Q: What does MACE-MPA-0 (machine-learned potential) give for Mn2CuIn3 intermetallic in P4/mmm, No. 123?
A: The Voigt–Reuss–Hill shear modulus is 22.24 GPa, the polycrystalline Young's modulus (Hill) is 60.01 GPa, the stiffness matrix element C11 is 89.59 GPa, the stiffness matrix element C12 is 56.04 GPa, the stiffness matrix element C13 is 57.55 GPa and the stiffness matrix element C33 is 77.15 GPa.

Q: What does PET-OMat-S (machine-learned potential) give for Co4VGe (cobalt vanadium germanide) in Pmc21, No. 26?
A: The Voigt–Reuss–Hill shear modulus is 77.13 GPa, the polycrystalline Young's modulus (Hill) is 204.2 GPa, the ν (Hill average) is 0.324, the aggregate compressional wave velocity V_P is 5.814 km s⁻¹, the S-wave velocity of the polycrystalline material is 2.967 km s⁻¹ and the θ_D^el is 440.4 K.

Q: What does GGA-PBEsol give for La2CuN3 in Immm (+2.4% biaxial strain in the (100) plane, other dimensions held)?
A: The calculated bandgap is 0.00 eV.

Q: What does LAK give for Mg2La3YO8 (magnesium lanthanum yttrium oxide) in Amm2, No. 38?
A: The CBM effective mass is 0.56 m_0.

Task: estimate the BEEF-vdW result for CaSn4Se5 (calcium tin selenide) in R-3m, No. 166 (+1.2% shear strain between [0001] and [11-20]).
Answer: elastic strain energy 0.491 meV per atom and shear stress τ 0.449 GPa

Q: What does HSE give for bcc V (+2% biaxial strain in the (111) plane)?
A: The volume is 12.7 Å^3/atom.
Measurements on unstrained V (Im-3m) find a volume of 13.73 Å³/atom (diffraction).

Q: What does HSE give for CuC2N3 in Pnma (at 8 GPa)?
A: The calculated smallest direct gap is 3.587 eV.

Task: estimate the r²SCAN result for Ti5Fe4Rh intermetallic in P4/mmm, No. 123 (remark: doubtful).
Answer: unit-cell parameter a 2.997 angstrom, unit-cell parameter c 15.12 angstrom, theoretical density 6.918 g/cc and ⟨d_NN⟩ 2.575 angstrom

Q: What does r²SCAN give for Ca3Sc2O7 (calcium scandium oxide) in I4/mmm, No. 139 (on the lattice of Ba3Sc2O7)?
A: The reflectivity at 589 nm is 1.601 %, the RI at 589 nm is 1.258, the extinction coefficient κ (λ = 589 nm) is 0.124, the RI at 193 nm is 1.923 and the extinction coefficient κ (λ = 193 nm) is 1.188.

Q: What does PET-OMat-S (machine-learned potential) give for In3NP2 in P3m1, No. 156?
A: The formation energy per atom is 0.00 eV atom⁻¹.

Task: estimate the GGA-PBEsol result for GaSb2Se in R3m.
Answer: electronic DOS in a window of about ±0.2 eV centered on the Fermi energy 0.430 states/eV per atom, mean Fermi speed 6.407 10⁵ m/s and ΔE (vs. C2/m phase) 8.70 meV per atom

Task: estimate the r²SCAN result for ZrTaNb intermetallic in P3m1, No. 156 (-1.2% biaxial strain in the (0001) plane).
Answer: strain perpendicular to the (0001) plane 1.265 %

Q: What does r²SCAN give for RhCuAl3 intermetallic in I4mm, No. 107?
A: The formation energy per atom is -0.53 eV atom⁻¹.

Q: What does HSE give for C16 Al2Cu (+2.4% biaxial strain in the (100) plane, other dimensions held)?
A: The electronic DOS in a window of about ±0.2 eV centered on the Fermi energy is 0.299 states/eV per atom, the elastic strain energy is 12.41 meV per atom and the average in-plane stress (σ_xx + σ_yy)/2 (tensile > 0) is 5.044 GPa.

Q: What does MS-B86bl give for ScCu2GeP in I4mm?
A: The electronic DOS in a window of about ±0.2 eV centered on the Fermi energy is 0.471 states/eV per atom.

Task: estimate the GGA-PBEsol result for V2N (vanadium nitride) in P42/mnm, No. 136.
Answer: lowest optical-branch frequency at the BZ center (negative for an imaginary mode) -110.4 1/cm

Task: estimate the r²SCAN result for Mg3TaO4 (magnesium tantalum oxide) in Cmmm, No. 65.
Answer: formation energy per atom -2.39 eV atom⁻¹

Task: estimate the OFR2 result for Pt4PdNi5 intermetallic in P4/mmm, No. 123.
Answer: net magnetization 0.54 μ_B/atom

Task: estimate the r²SCAN result for WFe2Ni intermetallic in P4/mmm, No. 123.
Answer: ν (Hill average) 0.323, aggregate compressional wave velocity V_P 5.366 km s⁻¹, S-wave velocity of the polycrystalline material 2.743 km s⁻¹ and θ_D^el 401.2 K

Task: estimate the PET-MAD-S 1.6+D3(BJ) (machine-learned potential) result for C4Br4S3 in P-1 (on the lattice of C4Cl4S3).
Answer: Voigt–Reuss–Hill shear modulus 7.86 GPa, polycrystalline Young's modulus (Hill) 20.68 GPa and ν (Hill average) 0.316

Task: estimate the GGA-PBEsol result for PtPdSi2 (platinum palladium silicide) in Fm-3m, No. 225.
Answer: electronic DOS in a window of about ±0.2 eV centered on the Fermi energy 0.308 states/eV per atom and mean Fermi speed 9.361 10⁵ m/s

Task: estimate the r²SCAN result for AuCo2Sn2 in Pmma.
Answer: net magnetization 0.23 μ_B/atom

Q: What does r²SCAN give for α-Sr2VO4 in I4/mmm, No. 139 (-0.5% biaxial strain in the (100) plane)?
A: The net magnetization is 0.14 μ_B/atom.

Q: What does GGA-PBEsol give for cubic SrVO3 in Pm-3m (+2.25% shear strain between [110] and [001]) (remark: doubtful: the k-mesh, or the interpolation on it, may be too coarse)?
A: The spin polarization near E_F is 13.74 % and the largest atomic spin magnetic moment is 0.294 μ_B.